DFT results

Within PBEsol, SrAu2S2 (No. 164) (remark: without LO-TO splitting) is found to have a top zone-centre optical mode of 179 1/cm. Rb4PtAs2 (R-3m) (at 6 GPa) was studied in rSCAN, where its mean density of states in a window of roughly ±0.2 eV centred on E_F equals 0.877 states/eV per atom. Pb2Mg6Se7S (Cm) was studied in HSE06, where its calculated minimum direct band gap equals 2.492 eV. C2H7N3S2 (P-1) (at 2 GPa) was studied in HSE06+D3(BJ), where its calculated band gap equals 2.4 eV. Pb3Ti2O5F4 (I4/mmm) (at 16 GPa) was studied in r2SCAN, where its unit-cell edge length a equals 3.824 angstrom, its c lattice constant equals 22.22 angstrom, its mass per unit volume equals 8.926 g cm⁻³, its mean nearest-neighbour distance equals 2.112 angstrom, its shortest O–neighbor distance in the first coordination shell equals 1.896 angstrom and its longest O–neighbour distance in the first coordination sphere equals 1.913 angstrom. CaPdInGe (No. 160) was studied in revTPSS, where its mean density of states in a window of roughly ±0.2 eV centred on E_F equals 0.426 states/eV per atom and its average v_F equals 6.374 10⁵ m/s. Within HSEsol, Se (No. 4) is found to have a calculated minimum direct band gap of 1.133 eV. As measured, Se (P3221) has a smallest direct gap of 1.95 eV (at an unstated temperature). ZrSiS4 (I41/amd) was studied in SevenNet-0 (machine-learned potential), where its average volume per atom equals 22 Å³/atom.